Computed values

Q: What does r²SCAN+rVV10 give for PdInSn2 (Cmce)?
A: The crystal density is 8.58 g/cc, the energy above the lowest-energy combination of other phases is 37 meV per atom, the cohesive energy is 3.81 eV atom⁻¹ and the DOS at EF is 0.28 per eV per atom.

Task: estimate the r²SCAN+rVV10 result for Sr2Pt3ZnSi4 (P-4m2).
Answer: bulk modulus B 121 GPa

Task: estimate the r²SCAN+U result for Sr2Mn(CO3)F5 (P21/c) (remark: without scattering by spins).
Answer: r2SCAN+U phonon thermal conductivity in the a direction at 300 K from Boltzmann transport theory 1.03 W/m-K, b-axis κL at 300 K from the phonon BTE with r2SCAN+U 1.00 W/m-K, κph ∥ c (300 K, BTE, r2SCAN with Hubbard U) 1.18 W/m-K, r2SCAN+U Boltzmann-transport lattice thermal conductivity κl along the highest-κ direction at 300 K 1.21 W/m-K and orientation-averaged κph at 300 K with all elements monoisotopic (Boltzmann transport, r2SCAN with a Hubbard U correction) 1.08 W/m-K

Task: estimate the DFT-r2SCAN result for anilite Cu7S4.
Answer: V/N 15.2 Å^3/atom
Experiment gives it a volume of 15.48 Å³/atom (diffraction).

Q: What does DFT-r2SCAN give for CdInPS (R3m)?
A: The magnetization M is 0.00 Bohr magnetons per atom.

Q: What does DFT-r2SCAN give for Mg3MnS4 (P-43m)?
A: The magnetization M is 0.00 Bohr magnetons per atom.

Q: What does rev-vdW-DF2 give for Mg2Al2Se3S2 (P-3m1)?
A: The calculated direct band gap is 1.34 eV.

Q: What does DFT-r2SCAN give for Ni5Pt3 (P4/mmm)?
A: The V/N is 12.5 Å^3/atom.

Q: What does DFT-r2SCAN give for Co2Ir (Cm)?
A: The magnetization M is 1.44 Bohr magnetons per atom.

Q: What does HSE06, without spin-orbit coupling give for AlSiCN (Pca21) (wavelength: 405, thickness: 400, diameter: 20, bias: 0.8, gap: HSE06, bands: semilocal)?
A: The calculated photodiode band gap is 4.30 eV.

Q: What does DFT-HSE06 give for SrLaO2(O2) (Cm)?
A: The calculated direct band gap is 2.08 eV.

Q: What does DFT-r2SCAN give for Pd6Ag3Ge (P21/m)?
A: The width of the spectral range with hyperbolic behavior is 0.00 eV, the chroma C* is 5.1, the L* is 82, the a* (+ red, − green) is 0.00, the b* is 5 and the smallest principal plasma frequency ħω_p is 4.03 eV.

Task: estimate the r²SCAN+rVV10 result for Nb3Mo3AlSn (R3).
Answer: ratio of the second-largest to the largest principal plasma energy 0.91, solar absorptivity of a planar surface 39 %, light transmittance τv of a layer of thickness 10 nm under daylight illumination 16 %, LSPR quality factor −ε′/ε″ (λ = 633 nm) 0.00, optical reflectivity at a wavelength of 633 nm 56 % and difference in reflectivity between polarization directions at a wavelength of 633 nm 1 points

Task: estimate the DFT-r2SCAN result for Th2CN (R-3m).
Answer: room-temperature resistivity 26.0 μΩ cm

Task: estimate the r²SCAN+rVV10 result for gallium arsenide.
Answer: crystal density 5.34 g/cc, energy above the lowest-energy combination of other phases -441 meV per atom and cohesive energy 3.49 eV atom⁻¹
When it is measured, the density is 5.32 g/cm³ (cubic, 298 K) and the cohesive energy is 3.26 eV per atom (bulk 3D crystal).

Task: estimate the r²SCAN+rVV10 result for In8As7P (F-43m).
Answer: phonon thermal conductivity κph in the direction where it is highest, from the Boltzmann equation with r2SCAN at 300 K 26.64 W/m-K

Q: What does r²SCAN, on the structure from r²SCAN, of the electrons alone, at long wavelengths give for wurtzite-stannite Li2CdGeS4?
A: The index of refraction computed with r²SCAN is 2.131 and the r²SCAN-calculated refractive index anisotropy Δn is 0.117.

Task: estimate the at 0 K, r²SCAN result for Ga2TeSe2 (I41md).
Answer: max. clamped EO coefficient rij 1.79 pm/V, maximum clamped EO figure of merit n³r/εr (εr in the field direction) 3.40 pm/V and clamped n³r along the optimal direction 26.1 pm/V

Task: estimate the DFT-r2SCAN result for Li4SrCa2Si2N6 (C2/m).
Answer: bulk modulus B 104 GPa

Task: estimate the r²SCAN+U result for ZnNi3B4O10 (10-2) (P1).
Answer: specific surface energy 0.58 J m⁻²

Task: estimate the r²SCAN+rVV10 result for Ge3TeSe2 (P-3m1).
Answer: V/N 25.6 Å^3/atom

Q: What does PBEsol, for the best-conducting or the mean polarisation give for chromium aluminum carbide MAX phase (wavelength: 633, thickness: 10) (remark: above a zero of ε1 at 1.64 eV that is too damped to count)?
A: The lowest plasmon energy ħω_p (highest-conductivity or averaged polarization) is 14.65 eV.

Q: What does DFT-PBEsol give for Dy5AuTl4 (215) (P4/mmm)?
A: The specific surface energy is 1.05 J m⁻².

Q: What does DFT-HSE06 give for Gd2S3-type Sc2O3 (Pnma)?
A: The HSE06 BTE lattice thermal conductivity κL in the best-conducting direction at 300 K is 9.90 W/m-K.